First-principles data

Crystal, Symmetry, System, Functional, Result, observed
GaSn7 intermetallic, P-43m, -, DFT (r2SCAN), cell volume per atom 33.6 Å³/atom, -
barium dibromide (BaBr2), Pbca, -, r2SCAN+rVV10, formation energy -2.51 eV per atom, BaBr2 (Pnma): formation enthalpy = -750 kJ/mol
scheelite-type lutetium orthoarsenate, -, -, PBE0, theoretical E_gap 6.68 eV, -
Tb4N2Se3, C2/m, temperature: 300, Boltzmann equation in r2SCAN, "direction-averaged lattice contribution to the thermal conductivity at 300 K from Boltzmann transport theory at the r2SCAN level 4.88 W/m·K; lowest directional κL at 300 K (r2SCAN) 3.39 W/m·K; κph anisotropy (most conductive over least conductive direction) at T = 300 K in r2SCAN 2.0; mean fractional phonon linewidth ⟨Γ/ω⟩ at T = 300 K from r²SCAN 0.9 %; off-diagonal fraction κOD/κL at 300 K (BTE, r2SCAN) 2 %", -
Pb2Nd2O7 pyrochlore, -, temperature: 300, Boltzmann equation in r2SCAN, "directionally averaged lattice contribution to the thermal conductivity at 300 K (DFT, r2SCAN) 6.36 W/m·K; worst-direction phonon thermal conductivity kph at 300 K (Boltzmann transport, r2SCAN) 6.36 W/m·K; highest-to-lowest directional ratio of lattice thermal conductivity κl at 300 K obtained by solving the BTE with r2SCAN force constants 1.00; mean fractional phonon linewidth ⟨Γ/ω⟩ at T = 300 K from r²SCAN 3.5 %; off-diagonal fraction κOD/κL at 300 K (BTE, r2SCAN) 8 %", -
CaMgH (calcium magnesium hydride), P4/nmm, -, DFT (r2SCAN), theoretical E_gap 0.00 eV, -
silver aluminum ditelluride (AgAlTe2), Pmc2_1, -, DFT (r2SCAN), cell volume per atom 30.7 Å³/atom, AgAlTe2 (I-42d): volume = 29.31 Å³/atom (diffraction)
BiHg4Se2Cl5, P2_1/c, -, r2SCAN+rVV10, density 6.47 g cm⁻³; formation energy ΔEcp relative to the most competing phases -3 meV atom⁻¹; cohesive energy of the solid 2.22 eV per atom, -